Computed values

crystal	symmetry	system	functional	result	experiment
ThB<sub>4</sub>C<sub>2</sub>	No. 139	-	r²SCAN	ΔE<sub>f</sub> -0.20 eV atom⁻¹	-
Ba2TiPoO6	R3	-	r2SCAN+rVV10	average volume per atom 14.7 Å³ per atom	-
Tl<sub>2</sub>CdO<sub>2</sub>	No. 166	-	r2SCAN+rVV10	average volume per atom 18.5 Å³ per atom	-
Ba<sub>2</sub>PdO<sub>3</sub>	No. 71	-	r2SCANh	ΔE<sub>f</sub> -2.21 eV atom⁻¹	-
CsNaThF6	P-3	-	r²SCAN	bulk elastic modulus 41 GPa	-
K<sub>2</sub>MnSnTe<sub>4</sub>	No. 121	-	r2SCAN+rVV10	net magnetization 0.00 μB per atom	-
Heusler Co<sub>2</sub>FeGe	No. 225	transition: Curie	r2SCAN linear response	mean-field Curie temperature from linear-response theory 2050 K; Weiss temperature from linear-response exchange parameters 1634 K; linear-response magnon bandwidth W 904 meV; linear-response spin-wave stiffness constant 452 meV Å²	-
LiMgF<sub>3</sub>	No. 62	-	GGA-PBEsol	D<sub>calc</sub> 2.95 g cm⁻³	-
NiAs-type cobalt monoantimonide	-	-	the RPA on formation and cohesion (on PBEsol's orbitals)	E<sub>coh</sub> (RPA) 3.67 eV atom⁻¹	-
Rb<sub>4</sub>Pb<sub>2</sub>Ti<sub>3</sub>O<sub>7</sub>	No. 2	treated as non-magnetic	r2SCAN+rVV10	ΔE<sub>f</sub> -2.36 eV atom⁻¹	-
NaBr2	R-3m	-	r²SCAN	ΔE<sub>f</sub> -1.18 eV atom⁻¹	-
LaIr<sub>2</sub>Ge<sub>2</sub>	No. 129	-	r²SCAN	average volume per atom 18.7 Å³ per atom	-
Mn2GeSe4	P-42m	-	GGA-PBE	average volume per atom 25.4 Å³ per atom	Mn2GeSe4 (Pnma): volume = 23.35 Å³/atom (diffraction)
Tl<sub>2</sub>SnSb<sub>2</sub>Te<sub>6</sub>	No. 147	-	r2SCAN+rVV10	D<sub>calc</sub> 6.53 g cm⁻³; E<sub>compound</sub> − E<sub>competing</sub> phases 58 meV atom⁻¹; cohesive energy 2.79 eV atom⁻¹	-
RbPb<sub>3</sub>O<sub>6</sub>	No. 8	treated as non-magnetic	r²SCAN	average volume per atom 20.9 Å³ per atom	-
SrOsSiO<sub>5</sub>	No. 15	-	r²SCAN	current spin polarization P (maximized over direction) 0.0 %; maximum altermagnetic splitting ΔE<sub>max</sub> 0.00 eV; average AM spin splitting 0.000 eV; energy gain of the most stable altermagnetic configuration over the lowest non-altermagnetic one -1.3 meV per magnetic atom	-
NaFeCrO5	C2/c	-	r2SCAN+U	ΔE<sub>f</sub> -1.78 eV atom⁻¹	-
NbNi<sub>6</sub>Al	No. 25	-	r²SCAN	net magnetization 0.00 μB per atom	-
VBr3	P63/mcm	double counting: following, kelvin: 600	PBEsol+DMFT at 600 K, paramagnetic	largest long-lived local moment along one axis in paramagnetic DMFT 2.0 μB; largest instantaneous local magnetic moment along one axis from DMFT 2.34 μB	-
boron fluoride oxide	No. 29	treated as non-magnetic	r2SCAN+rVV10	D<sub>calc</sub> 2.80 g cm⁻³; cohesive energy 6.14 eV atom⁻¹	-
UNiAs<sub>2</sub>	No. 129	-	r²SCAN	D<sub>calc</sub> 10.14 g cm⁻³; E<sub>compound</sub> − E<sub>competing</sub> phases 14 meV atom⁻¹; cohesive energy 4.73 eV atom⁻¹; density of states at the Fermi level 0.58 per eV per atom	-
KVN<sub>2</sub>	No. 129	-	mBJ	calculated E<sub>g</sub> (mBJ) 0.67 eV	-
PCl5	C2/m	-	r2SCAN+D4	D<sub>calc</sub> 2.28 g cm⁻³; E<sub>compound</sub> − E<sub>competing</sub> phases -80 meV atom⁻¹	PCl5 (tetragonal, P4/n): density = 2.11 g/cm³
CsBaF<sub>3</sub>	No. 161	-	HSE	ΔE<sub>f</sub> -3.47 eV atom⁻¹	-